Calculated properties

| Compound | Symmetry | System | Method | V/N [Å³/atom] | expt. |
|---|---|---|---|---|---|
| YPd4Cu2Si | R-3m | - | PET-OMAD-S (machine-learned potential) | 15 | - |
| ordered MoTa0.5Nb0.5As3 | Cm | at 12 GPa | PET-MAD-S 1.6 (machine-learned potential) | 17 | - |
| Li3In2 | R-3m | +1% biaxial strain in the (0001) plane | r2SCAN | 19 | unstrained Li3In2 (R-3m): volume = 19.18 Å³/atom (diffraction) |
| ordered Hg0.2Mg0.8S | I-4 | - | PBEsol+D3 | 23 | - |
| C2HCl5 | P21/c | - | PET-OMAD-S+D3(BJ) (machine-learned potential) | 19 | - |
| KCaClBr2 | Cmcm | - | PET-MAD-S 1.6 (machine-learned potential) | 31 | - |
| Ba2NiLi3Si2 | P3m1 | - | PBEsol | 22 | - |
| MoPd8 | I4/mmm | -0.75% biaxial strain in the (001) plane | MEAM (force field) | 15 | - |
| Mg2BeCd3Te6 | P3m1 | -1% biaxial strain in the (0001) plane | r2SCAN | 32 | - |
| C10H14O4Pd | P-1 | - | rVV10 | 9 | - |
| ordered CsLaTe0.5Se1.5 | P3m1 | +3% biaxial strain in the (11-20) plane | HSE06 | 39 | - |
| WFeNi6 | P4/mmm | at 5 GPa | PBEsol | 11 | - |